When Zn2PI (I-42d) is calculated with HSEsol, the calculated VBM–CBM gap is 2.8 eV.
When Sc2MnCo (Fm-3m) is calculated with r2SCAN, the D_calc is 4.84 g/cc, the ΔE vs. competing phases is 46 meV per atom, the E_coh is 4.16 eV atom⁻¹ and the DOS at the Fermi level is 0.37 per eV per atom.
When Ti5Ge3 (P63/mcm) is calculated with r2SCAN, the D_calc is 5.92 g/cc, the E_coh is 5.13 eV atom⁻¹ and the DOS at the Fermi level is 0.55 per eV per atom.
We ran r²SCAN+U on Fe2O3(OH) (P1) and found that its E_f is -1.3 eV atom⁻¹.
When Mg3Mn5O12 (P1) is calculated with PBE, the volume is 10 A^3/atom.
We ran r²SCAN+rVV10 on Cu2PtCl6 (P21/c) and found that its calculated VBM–CBM gap is 0.4 eV.
When EuNbO2N (P4/mmm) is calculated with r2SCAN, the shear modulus is 115 GPa and the elastic modulus is 290 GPa.
We ran r²SCAN+rVV10 on Cs2AgTaS4 (Fddd) and found that its volume is 32 A^3/atom. Measurements on Cs2AgTaS4 (Fddd) find a volume of 32.40 Å³/atom (diffraction).
When NeLiBr (P63mc) is calculated with r²SCAN+D4, the net magnetization is 0.0 μB/atom.
We ran DD-r²SCANH with spin-orbit coupling on BaCa2Br6 (P-31m) and found that its calculated VBM–CBM gap is 7.5 eV.
We ran r²SCAN+U on VW2O6 (P42/mnm) and found that its D_calc is 8.50 g/cc.
We ran r2SCAN on SrLu2O4 (P2/m) and found that its volume is 16 A^3/atom.